Crystal	Symmetry	System	Method	Calculated band gap [eV]	experiment
monoclinic NiP2	-	r2SCAN-optimized structure	an optimally tuned hybrid	0.75	band gap = 0.5 eV (monoclinic, polycrystal, thermal gap, extrapolated to 0 K, resistivity versus temperature)
K2SiO3	P21/c	-	BEEF-vdW	3.71	-
Ba2 O8 V2 Zn1	P21/c	r2SCAN-optimized structure	DD-r2SCANH with spin-orbit coupling	6.48	-
quartz-type GaAsO4	-	-	vdW-DF3-opt2	3.19	-
CsCl-type TlBr	Pm-3m	after r2SCAN+rVV10 structural relaxation	HSE06	2.47	band gap = 2.68 eV (cubic, 298 K)
chalcopyrite CdSnAs2	-	-	HSE06	0.22	band gap = 0.26 eV (chalcopyrite)
K1 P3 Si2	C2/c	-	r2SCANh	1.71	-
Ba2 Ga1 Se4	P21/c	after r2SCAN+rVV10 structural relaxation	G₀W₀@r2SCAN	2.53	band gap = 1.63 eV (UV/vis/NIR diffuse reflectance)
bytízite (Cu3SbSe3)	-	r2SCAN-optimized structure	r2SCAN0	2.12	band gap = 0.95 eV (powder, 295 K, optical absorption edge)
CsCdAuS2	Cmme	-	B3LYP	3.25	CsCdAuS2 (phase not stated): band gap = 3.0 eV
perovskite KCoF3	Pm-3m	-	PBE+D3	0.67	-
Bi4 Ce3 Pd3	I-43d	-	RPBE	0.13	-
wittichenite BiCu3S3	-	r2SCAN-optimized structure	LC-ωPBE	6.21	band gap = 1.2 eV (indirect, approximate, optical absorption)
Ag2 Cs2 S4 Ti1	P42/mcm	after r2SCAN+rVV10 structural relaxation	HISS	2.66	band gap = 2.44 eV (optical absorption)
ZnSc2S4	Fd-3m	on the r2SCAN structure	HISS	2.07	band gap = 2.07 eV (powder, diffuse reflectance)
AgVO2(IO3)2	Pccn	on the r2SCAN structure	G₀W₀@r2SCAN, plus r2SCAN's shift by spin-orbit coupling	3.03	-